Simulation summary

Within r2SCAN+rVV10, the (001) surface of HfBr2F2 (P4/mmm) is found to have an EA (semi-local DFT) of 4.77 eV and an E_vac − E_VBM (semilocal DFT) of 7.69 eV.
Within r2SCAN+rVV10, a Ta5W3(104) slab (P4/mmm, tetragonal) is found to have a surface formation energy of 3.26 J/m2.
A (112) slab of Zr2Si (dizirconium silicide) (I4/mcm, tetragonal) was studied in DFT-PBEsol, where its surface formation energy equals 2.23 J/m2.
Within DFT-r2SCAN, the point defect Se_i in MgZr2N3 (Pnma, orthorhombic) (remark: with one N atom pushed out of its site, with the framework broken) is found to have a Se binding energy (one added atom) of -5.64 eV.
CuAlSnS4 (P4_122, tetragonal) was studied in DFT-r2SCAN, where its cell volume per atom equals 18.9 A^3/atom.
a Pb7Sn8MoTe16(11-1) slab (Fmm2, orthorhombic) was studied in r2SCAN+rVV10, where its surface formation energy equals 0.43 J/m2.
The (221) surface of Nb3Al (Cmcm) was studied in DFT-r2SCAN, where its surface formation energy equals 2.26 J/m2.
a Cu4GaAl3(SO4)8(11-1) slab (C2/m, monoclinic) was studied in DFT-r2SCAN, where its surface formation energy equals 0.45 J/m2.
Experiment gives SrGa4O7 (C2/c) a volume of 14.11 Å³/atom (diffraction). SrGa4O7 (C2/c, monoclinic) was studied in DFT-HSE06, where its cell volume per atom equals 14.3 A^3/atom.
a hexagonal rhodium monoboride(10-11) slab (slab: large) was studied in DFT-r2SCAN, where its CO adsorption energy (r2SCAN) equals -1.459 eV.
Within DFT-r2SCAN, the point defect N_i in CoAl4 (Cmmm, orthorhombic) is found to have a N binding energy (one added atom) of 0.76 eV, an effective volume of one added nitrogen atom of 13.4 Å3 and a net cell magnetic moment change ΔM for one added N atom of 0.00 μ_B.
V4AlGeC2 (P-6m2, hexagonal) was studied in DFT-PBEsol, where its theoretical density equals 5.86 g cm⁻³, its ΔE vs. competing phases equals 1 meV/atom and its N(E_F) equals 0.44 per eV per atom.
SrNiIr (Imma, orthorhombic) was studied in DFT-r2SCAN, where its cell volume per atom equals 17.8 A^3/atom.
Experimentally, PbS (Fm-3m) has a smallest direct gap of 0.41 eV (rocksalt, 300 K, direct). Within DFT-HSE06, rock-salt lead monosulfide is found to have a computed direct band gap of 0.80 eV.
HfNb3N6 (P2_1/m, monoclinic) was studied in DFT-r2SCAN, where its heat of formation equals -1.25 eV per atom.
When Ba (Im-3m) is measured, the density is 3594 kg/m³ (293 K). When Ba (bcc, Im-3m) is measured, the cohesive energy is 42.5 kcal/mol (heat of sublimation). Within r2SCAN+rVV10, Ba (Im-3m) (no spin) is found to have a theoretical density of 3.63 g cm⁻³, an E_coh per atom of 2.23 eV per atom and a N(E_F) of 1.137 per eV per atom.